With HSE06@PBE, we obtain for Rb3Cl2Br (P-6m2) a calculated band gap E$_{g}$ of 5.35 eV.
Calculations on tetragonal Ga$_{5}$P$_{2}$As$_{2}$Sb (I$\bar{4}$m2) (under biaxial strain of +2.4% in the (001) plane) with DFT (PBEsol) yield a direction-averaged hole mass m$_{h}$ (harmonic mean) of 0.081 m₀, an E(ε) − E(0) of 8.585 meV per atom and a half-trace of the in-plane stress tensor (compression negative) of 2.543 GPa.
With PET-OMAD-S (machine-learned potential), we obtain for rhombohedral HgZnTe$_{2}$ (R3m) (under biaxial strain of -2% in the (0001) plane) a mean atomic volume of 30.5 Å³ per atom.
Calculations on tetragonal perovskite SRO (I4/mcm) with PW91 yield a DOS within ~0.2 eV of E$_{F}$ of 0.462 states/eV per atom, a spin polarisation in the vicinity of the Fermi level of -29.91 % and a max. atomic spin moment m$_{s}$ of 1.189 μB. When SrRuO3 (Pnma) is measured, the ordered moment is 1.4 μB (for Ru, neutron powder diffraction).
Calculations on Be3PBi (Pmm2) with revPBE+D3(BJ) yield a DOS within ~0.2 eV of E$_{F}$ of 0.164 states/eV per atom.
With PBE+D3(BJ), we obtain for rhombohedral AlAuBr$_{4}$ (R$\bar{3}$m) a formation enthalpy of -0.50 eV atom⁻¹.
Calculations on monoclinic TiHfSrBaO$_{6}$ (Cm) (-2% uniaxial strain parallel to [001]) with DFT (r2SCAN) yield a cell parameter a of 9.870 Å, a cell parameter along the b axis of 5.752 Å, a unit cell dimension c of 5.605 Å, a mass density of 6.939 g/cm3, a mean nearest-neighbour (NN) spacing of 2.139 Å and a minimum first-shell distance around Ba of 2.789 Å.
With GW (G₀W₀@PBE), we obtain for tetragonal SnSiC$_{2}$ (P$\bar{4}$m2) a calculated band gap E$_{g}$ of 1.67 eV.
Calculations on tetragonal VHfO$_{4}$ (I$\bar{4}$m2) with PBE+U (remark: doubtful: it includes the strain energy of another functional's geometry) yield a relative total energy (P21/c phase taken as zero) of 96.09 meV per atom.
With DFT (PBEsol), we obtain for Cu3Au-type Pt$_{3}$Sc a DOS within ~0.2 eV of E$_{F}$ of 0.681 states/eV per atom, a mean magnitude of the group velocity on the Fermi surface of 3.930 10⁵ m/s, a VRH shear modulus G of 108.9 GPa, an E$_{VRH}$ of 281.8 GPa, an elastic tensor component C$_{11}$ of 334.2 GPa and an elastic tensor component C$_{12}$ of 174.5 GPa.
With RPBE, we obtain for TiWC (P3m1) (remark: doubtful: it includes the strain energy of another functional's geometry) a formation enthalpy of -0.47 eV atom⁻¹.
Calculations on tetragonal NbSF$_{2}$ (P4/mmm) with DFT (PBEsol) yield a Debye characteristic temperature from elastic data of 449.7 K.
With DFT (PBE), we obtain for InGa2Bi3 (I-4m2) a DOS within ~0.2 eV of E$_{F}$ of 0.141 states/eV per atom.
Calculations on a sheet of HfWS2Se2 with PW91 yield a DOS within ~0.2 eV of E$_{F}$ of 0.536 states/eV per atom.
With LAK, we obtain for tetragonal NbZrN$_{2}$ (P4/mmm) (-1% uniaxial strain parallel to [001]) a DOS within ~0.2 eV of E$_{F}$ of 0.433 states/eV per atom.
Calculations on hexagonal Dy<sub>8</sub>CoGa<sub>3</sub> intermetallic (P6<sub>3</sub>mc) with DFT (PBE) yield a formation enthalpy of -0.41 eV atom⁻¹.
Calculations on rhombohedral CdCa (R$\bar{3}$m) with DFT (PBEsol) yield a DOS within ~0.2 eV of E$_{F}$ of 0.852 states/eV per atom.
With RPBE, we obtain for tetragonal Cs$_{2}$BrI (P4/mmm) (remark: doubtful) a direction-averaged hole mass m$_{h}$ (harmonic mean) of 1.651 m₀.
With MACE-MPA-0 (machine-learned potential), we obtain for orthorhombic TiHfGe$_{2}$ (Pmmn) (remark: doubtful) a formation enthalpy of -0.45 eV atom⁻¹.
Calculations on CaF2-type cobalt disilicide with DFT (PBEsol) (remark: without LO-TO splitting) yield a highest phonon wavenumber at q = 0 (without LO–TO splitting) of 343 cm-1.
With PET-OMAD-S (machine-learned potential), we obtain for tetragonal HfGeN$_{2}$ (P4/mmm) a mean atomic volume of 11.5 Å³ per atom.
With DFT (PBEsol), we obtain for Co3C (Pnma) (-2.4% uniaxial strain along [100]) a cell parameter a of 4.760 Å, a cell parameter along the b axis of 6.629 Å, a unit cell dimension c of 4.403 Å, a mass density of 9.026 g/cm3, a mean nearest-neighbour (NN) spacing of 1.914 Å and a minimum first-shell distance around C of 1.891 Å. Experimentally, Co3C (Pnma) has a = 4.993, b = 6.707, c = 4.444 Å (diffraction reference data, on the paper's own axes). Experimentally, unstrained Co3C (Pnma) has a density of 8.07 g/cm³ (X-ray density).
Calculations on rhombohedral Ge$_{2}$ZrSnO$_{6}$ (R3m) (under biaxial strain of +1% in the (10$\bar{1}$0) plane) with B3LYP yield a calculated band gap E$_{g}$ of 3.98 eV.
With DFT (PBEsol), we obtain for NaCl-type cupric oxide (P = 8 GPa) a DOS at the Fermi level of 0.678 states/eV per atom and a mean magnitude of the group velocity on the Fermi surface of 4.926 10⁵ m/s.